{"compound": "Mg₃MnTe₄", "space_group": "#115", "method": "hybrid DFT (HSE06)", "calculated band gap [eV]": 3.34}
{"compound": "Mn₂Co₃Si", "space_group": "#194", "method": "DFT (r2SCAN)", "shear modulus [GPa]": 84, "Young's modulus [GPa]": 216}
{"compound": "YAg₃Te₃", "space_group": "#148", "method": "a search for surface states (r2SCAN+rVV10)", "remark": "may differ on a face or cut of like energy; a learned potential puts a cut that couldn't be used 0.06 J/m² lower", "calculated semilocal surface band gap [eV]": 1.38}
{"compound": "HfZr2N4", "space_group": "Pnma", "method": "DFT (r2SCAN)", "volume [Å³/atom]": 11.7}
{"compound": "Mo₃Zn₂N", "space_group": "#213", "system": "point defect Oᵢ", "method": "revTPSS", "binding energy of one added O atom [eV]": 0.34, "volume that one added O atom takes up [Å³]": 11.0, "change of the cell's net moment with one O atom added [μB]": 0.00}
{"compound": "BaPb₂(SO₄)₃", "space_group": "#1", "system": "neutral point defect v_O, O-rich", "method": "DFT (r2SCAN)", "formation energy [eV]": 2.67}
{"compound": "magnesium antimonate", "space_group": "#162", "method": "r2SCAN+rVV10", "bulk modulus [GPa]": 134}
{"compound": "ilmenite-type TlSbO3", "space_group": "R-3", "system": "neutral O vacancy", "method": "r2SCAN+rVV10", "change of the net moment by a vacancy [μB]": 0.00}
{"compound": "CdAsP", "space_group": "#33", "method": "r2SCAN+rVV10", "shear modulus [GPa]": 26, "Young's modulus [GPa]": 67}
{"compound": "La₂MgPd₂", "space_group": "#127", "method": "DFT (r2SCAN)", "net magnetic moment [μB/atom]": 0.00}
{"compound": "Ti3V3Ge5", "space_group": "C2/m", "system": "(001) surface", "method": "DFT (r2SCAN)", "work function [eV]": 4.97}
{"compound": "(331) LiRh₂Bi surface", "space_group": "#225", "method": "DFT (r2SCAN)", "surface energy [J/m2]": 1.06}
{"compound": "HfZn₃", "space_group": "#221", "method": "DFT (r2SCAN)", "net magnetic moment [μB/atom]": 0.00}
{"compound": "Zr₃NbC₄", "space_group": "#166", "method": "revTPSS", "density [g/cm³]": 6.91, "states at Fermi level [per eV per atom]": 0.27}
{"compound": "(100) AgIn₂ surface", "space_group": "#225", "method": "DFT (r2SCAN)", "work function [eV]": 4.10}
{"compound": "K₂Cu₅Te₅", "space_group": "#63", "system": "face: (0 1 0)", "method": "r2SCAN+rVV10", "surface energy of the lowest termination of (010) [J/m²]": 0.25}
{"compound": "(101̄1) Zr₃Ti₂Si₃ surface", "space_group": "#193", "method": "DFT-PBEsol", "surface energy [J/m2]": 2.35}
{"compound": "Ba₃YMg₄", "space_group": "#123", "method": "DFT (r2SCAN)", "remark": "the magnetic order is undecided", "net magnetic moment [μB/atom]": 0.02}
{"compound": "NaAlP2S6", "space_group": "Fdd2", "method": "an optimally tuned hybrid", "calculated band gap [eV]": 4.59}
{"compound": "(112̄0) 3R-AgScO₂ surface", "system": "against: GaN", "method": "band alignment (HSE06, as a correction to r2SCAN)", "barrier for electrons from GaN by HSE06 [eV]": 1.21, "barrier for holes from GaN by HSE06 [eV]": -0.86, "limiting barrier from GaN by HSE06 [eV]": -0.86}
{"compound": "HfZr3N4", "space_group": "R-3m", "system": "element: N, hole: whole", "method": "r2SCAN, with a whole hole", "first inflection of the N K edge with a whole hole [eV]": 397.6, "first peak of the N K edge with a whole hole [eV]": 400.3, "cross-section at the first peak of the N K edge with a whole hole [Mb]": 1.508, "tallest peak of the N K edge with a whole hole [eV]": 400.3}
{"compound": "Cu2ZnSiSe4", "space_group": "Pmn21", "method": "hybrid DFT (HSE06)", "volume [Å³/atom]": 21.5}
{"compound": "ZrTi2Te", "space_group": "Cmcm", "method": "DFT (r2SCAN)", "energy of the cheapest swap of two unlike atoms [eV]": 0.75}
{"compound": "Li₃Ni₄CrO₈", "space_group": "#12", "method": "DFT (r2SCAN)", "net magnetic moment [μB/atom]": 0.31}
{"compound": "CuHg₂GaTe₄", "space_group": "#82", "method": "DFT (r2SCAN)", "net magnetic moment [μB/atom]": 0.00}
{"compound": "Rb₂AgNbS₄", "space_group": "#70", "method": "r2SCAN+rVV10", "volume [Å³/atom]": 29.0, "lab value": "volume = 29.60 Å³/atom (diffraction)"}
{"compound": "Cu₁₆InB₁₅Se₃₂", "space_group": "#82", "method": "r2SCANh", "density [g/cm³]": 5.73, "energy above competing phases [meV/atom]": 20}
{"compound": "FeGa₈(BF₃)(BF₄)₇", "space_group": "#1", "method": "DFT (r2SCAN)", "bulk modulus [GPa]": 9}
{"compound": "HfZr4C4", "space_group": "C2/m", "system": "(001) surface, slab: large", "method": "DFT (r2SCAN)", "adsorption energy of F by r2SCAN [eV]": -3.466}
{"compound": "K₃SbSeS₃", "space_group": "#36", "method": "hybrid DFT (HSE06)", "calculated least direct gap [eV]": 3.00, "calculated band gap with spin-orbit coupling [eV]": 2.97}
{"compound": "(111) Zn₂Te₃O₈ surface", "space_group": "#15", "method": "HSE06, as a correction to r2SCAN+rVV10", "ionisation energy by HSE06 at the most stable face [eV]": 6.98, "electron affinity by HSE06 [eV]": 2.19}
{"compound": "(211) TmNiB₄ surface", "space_group": "#55", "method": "DFT (r2SCAN)", "remark": "on (211), S next to B and Tm, H to Tm, at a higher saddle than the lowest, with the bond at 1.45 Å", "transition-state energy for splitting H2S in r2SCAN [eV]": -0.131}